Computed values

- orthorhombic CdSb2O5 [Pbca]: r²SCAN volume 13.6 Å³/atom
- monoclinic ScY7O12 [C2/c]: r²SCAN volume 14.5 Å³/atom
- orthorhombic Pt3Fe3Ti2 [Pmmm]: r²SCAN volume 14.0 Å³/atom
- orthorhombic BiK2F5 [Pnma]: r2SCAN+rVV10 volume 16.8 Å³/atom
- hexagonal In5Ir9B4 [P-62m]: r²SCAN volume 15.6 Å³/atom
- α-Sn2P2O7 [P21/c]: r²SCAN volume 15.5 Å³/atom; vs experimental value: Sn2P2O7 (P-1): volume = 15.19 Å³/atom (293 K, diffraction)
- tetragonal Ga5ZnTi4 [P4/m]: r²SCAN volume 15.3 Å³/atom
- hexagonal GaMn6ZrGe5 [P-6m2]: r²SCAN volume 14.2 Å³/atom
- GaTi3C2 MAX phase: r²SCAN volume 12.5 Å³/atom
- cubic Al16Rh7Zr6 [Fm-3m]: r²SCAN volume 15.9 Å³/atom
- triclinic Mo3Li2S4 [P-1]: r²SCAN volume 16.5 Å³/atom
- rhombohedral VCu3Te3Se [R3m]: r²SCAN volume 24.8 Å³/atom
- Ti6SiC4 [Cmcm]: r²SCAN volume 11.8 Å³/atom
- hexagonal Fe4TmB [P6/mmm]: r²SCAN volume 12.8 Å³/atom
- hexagonal Be3SrO4 [P-62c]: r²SCAN volume 10.2 Å³/atom; vs experimental value: volume = 10.21 Å³/atom (diffraction)
- L12 Cu3Pd: r²SCAN volume 12.4 Å³/atom; vs experimental value: volume = 12.56 Å³/atom (diffraction)
- tetragonal RuCoGdGe2 [I-4m2]: r²SCAN volume 16.8 Å³/atom
- cubic Sr6P3N [Ia-3]: r²SCAN volume 32.4 Å³/atom
- orthorhombic RhMnSi [Pnma]: r²SCAN volume 13.9 Å³/atom
- GaAl2N3 [Cm]: r²SCAN volume 10.7 Å³/atom
- cubic Zn3CdSe4 [P-43m]: HSE06 volume 24.5 Å³/atom
- cubic HfCa6Se8 [Fm-3m]: r2SCAN+rVV10 volume 26.8 Å³/atom
- monoclinic V2NaO4 [C2/c]: r2SCAN+U volume 11.9 Å³/atom; vs experimental value: volume = 11.58 Å³/atom (293 K, diffraction)
- tetragonal AlGaCdSe4 [I-4]: r2SCAN+rVV10 volume 25.5 Å³/atom
- rhombohedral YNa2KI6 [R3]: r2SCAN+rVV10 volume 40.3 Å³/atom
- LiCu2TaSe4 [P-42m]: r2SCAN+rVV10 volume 24.2 Å³/atom
- tetragonal AlZn2CuS4 [I-4]: r²SCAN volume 18.9 Å³/atom
- orthorhombic YF3: r²SCAN volume 12.0 Å³/atom; vs experimental value: volume = 11.95 Å³/atom (diffraction)
- trigonal Ag2KCl3 [P-3m1]: r2SCAN+rVV10 volume 23.3 Å³/atom
- orthorhombic Li2SiO3 [Cmc21]: r²SCAN volume 9.8 Å³/atom; vs experimental value: volume = 9.84 Å³/atom (diffraction)
- trigonal GaSmGe [P3m1]: r²SCAN volume 21.7 Å³/atom
- Zn4TeSe3 [R3m]: r²SCAN volume 24.1 Å³/atom